Computed values

## tungsten(IV) oxide in P6₃/mmc, 2D form, layer count 4
DFT (PBE) results
ionization potential: 6.21 eV

## PtNiAl₂ in I4/mmm, Pt(Ni)⁰, 32 atoms/cell
revTPSS results
mean density of states in a window of roughly ±0.4 eV centred on EF: 0.393 states/eV per atom

## Mg6CuSb in Amm2, Cd substituting for Mg (next to 2 Cu and 10 Mg), 4.17% Cd
DFT (r2SCAN) results
mean density of states in a window of roughly ±0.4 eV centred on EF: 0.297 states/eV per atom

## zinc-blende magnesium selenide (1 1 0) surface, film 4.2 angstroms in thickness
DFT (PBE) results
remark: doubtful: it includes the strain energy of another functional's geometry
surface formation energy: 0.40 J/m^2

## Ta2NbC3 in Immm
DFT (r2SCAN) results
calculated band gap Eg: 0.00 eV

## CsI in Fm-3m
PET-OMat-S (machine-learned potential) results
cell volume per atom: 60.7 Å³/atom
measured: CsI (Pm-3m): volume 47.62 Å³/atom (diffraction)

## YAlO3 in R-3c
DFT (PBEsol) results
enthalpy of formation: -3.45 eV/atom
measured: YAlO3 (perovskite, Pnma): formation enthalpy -3.7589 eV/atom (298 K)

## NaLaGa8 in C2/m, (010) surface, 8.9 Å film
DFT (PBE) results
surface formation energy: 0.63 J/m^2

## BiGaO3 in R3c, neutral Bi-on-Ga antisite, 30-atom cell
HSEsol results
calculated width of the largest electronic gap close to EF: 3.356 eV
calculated energy separation between the highest filled and lowest empty states: 3.356 eV

## Cd₂SSe in Pmn2₁
Stillinger-Weber (force field) results
GH: 35.99 GPa
Hill-averaged Young's modulus: 89.25 GPa
νH: 0.240
longitudinal acoustic velocity (polycrystalline average): 4.448 km s⁻¹
polycrystalline transverse sound velocity: 2.602 km s⁻¹
θD^el: 289.1 K

## Si₅GeN₈ in Pm
DFT (PBE) results
lattice parameter along the a axis: 7.742 Å
cell length b: 2.965 Å
unit cell dimension c: 7.770 Å

## Mg₆SiGe₂ in Immm
TPSS results
remark: doubtful: the gap is so narrow that the bands may be crossed or inverted
calculated band gap Eg: 0.11 eV

## alpha-beryllium diiodide in Ibam, B(Be), 25% B-doped
hybrid DFT (HSE06) results
remark: doubtful
net μ_spin per cell: 0.250 Bohr magnetons
highest spin magnetic moment among all atomic sites: 0.068 Bohr magnetons

## CoI2 in P-3m1, sheet, 2 layers
DFT-LDA results
net spin moment: 0.45 μB per atom

## α-GeSe in Pnma, sheet, 3 layers
SCAN results
ionization potential: 4.72 eV
measured: GeSe (orthorhombic (GeS-type, Pnma)): ionisation energy 5.47 eV (photoemission)

## NbMoS₄ in P-6m2, Ta(Nb), substituted fraction x = 1/4
DFT (r2SCAN) results
remark: doubtful: it includes the strain energy of another functional's geometry
energy of substitution: -0.03 eV